Simulation summary

lithium monosilicide (space group Fd$\bar{3}$m, No. 227) was studied in DFT-r2SCAN, where its density of states within about 0.2 eV of the Fermi energy equals 0.386 states/eV per atom.
NbTa$_3$C$_4$ (space group C2/m, No. 12) (+1% uniaxial strain along [001]) was studied in DFT-r2SCAN, where its volume equals 11 Å3/atom.
Measurements on LiI (Fm-3m) find a melting point of 469 °C (cubic). lithium iodide (space group Fm$\bar{3}$m, No. 225) was studied in DFT-r2SCAN, where its melting point equals 582.5 K.
GeSi5 (space group P3m1) (+2% uniaxial strain along [0001]) was studied in GFN1-xTB (tight binding), where its harmonic mean of the directional hole effective masses equals 0.288 m_0, its strain-induced change in total energy equals 3.710 meV per atom and its axial stress under uniaxial loading (tensile positive) equals 2.652 GPa.
In experiments on unstrained MoP (P-6m2), the highest zone-centre phonon is 409 cm⁻¹ (single crystal, Raman at room temperature). Within CHGNet 0.3.0 (machine-learned potential), molybdenum phosphide (space group P$\bar{6}$m2, No. 187) (-2.25% biaxial strain in the (0001) plane) (remark: without LO-TO splitting) is found to have a highest phonon wavenumber at q = 0 (without LO–TO splitting) of 246 1/cm.
When NbN (P63/mmc) is measured, the volume is 10.55 Å³/atom (diffraction). Within PET-OMAD-S (machine-learned potential), anti-NiAs-type niobium nitride (started as P63/mmc) is found to have a volume of 10 Å3/atom.
PbSiGe2 (space group P3m1) (on the lattice of SnSiGe2) was studied in PET-OMat-S (machine-learned potential), where its min. optical phonon freq. at Γ (imag. as negative) equals 26.38 1/cm.
When LiF (Fm-3m) is measured, the band gap is 14.2 eV (bulk). Within DFT-HSE06, NaCl-type lithium fluoride is found to have a calculated smallest direct gap of 12.18 eV.
HgZn3S2Se2 (space group Pmm2) was studied in DFT-r2SCAN, where its harmonic mean of the directional hole effective masses equals 0.294 m_0.
SnSi$_5$ (space group P3m1, No. 156) was studied in DFT (LDA), where its c$_{44}$ equals 48.79 GPa.
Measurements on AgF (Fm-3m) find a volume of 14.89 Å³/atom (diffraction). rock-salt AgF (space group Fm-3m) was studied in revPBE, where its volume equals 17 Å3/atom.
Within DFT (LDA), Ga$_3$InSeS$_3$ (space group P3m1, No. 156) is found to have a conduction-band effective mass of 0.15 m_0.